DFT-PBE run on GaAlAsSb [P3m1], (11-20) surface, 4.2 Å film finished: calculated energy band gap = 1.6 eV
DFT-r2SCAN run on NaLiNb2O6 [No. 146] finished: calculated energy band gap = 3.5 eV
DFT-PBE run on wurtzite InP [P63mc], (10-10) surface, 7.1 Å film finished: calculated energy band gap = 1.4 eV; vs expt.: InP (P63mc): band gap = 1.42 eV (nanostructure, 300 K, photoluminescence)
DFT-HSE06 run on ZrSnS4 [P2/m], sheet, 1 layer finished: calculated energy band gap = 1.1 eV
DFT-r2SCAN run on TiNiSi4 [No. 123], (101)-oriented surface, thickness t = 12.6 Å finished: calculated energy band gap = 0.0 eV
DFT-PBEsol run on ordered CdS0.8Te0.2 [No. 160], (11-20)-oriented surface, thickness t = 8.4 Å finished: calculated energy band gap = 1.4 eV; vs expt.: CdS0.8Te0.2 (alloy, wurtzite, P63mc): optical gap = 2.0 eV (film, direct allowed transition, optical transmission)
DFT-PBEsol run on hexagonal diamond (carbon), (0001)-oriented surface, hydrogen-terminated film, 10.4 Å thick finished: calculated energy band gap = 2.5 eV; vs expt.: bulk C (diamond, Fd-3m): band gap = 5.4 eV (300 K)
HSE06@PBE run on beta-indium monoselenide [No. 194] finished: calculated energy band gap = 1.1 eV; vs expt.: band gap = 1.34 eV (as the energy of the lowest free exciton, at 17 K, by optical absorption, on a single crystal)
DFT-PBE run on Fe2Co [No. 69], (010)-oriented surface, thickness t = 4.0 Å finished: calculated energy band gap = 0.0 eV
HSE06@PBE run on Hf3S5Se [No. 8] finished: calculated energy band gap = 1.6 eV; vs expt.: Hf3S5Se (alloy, P-3m1): band gap = 1.73 eV (300 K, optical absorption edge)
DFT (LDA) run on CdI2-type hafnium diselenide, 2D sheet, number of layers: 1 finished: calculated energy band gap = 0.4 eV; vs expt.: bulk HfSe2 (P-3m1): band gap = 1.1 eV
DFT-r2SCAN run on Nb4As3P [Cm], (010) surface, 3.4 Å film (remark: doubtful: the gap is so narrow that the bands may be crossed or inverted) finished: calculated energy band gap = 0.1 eV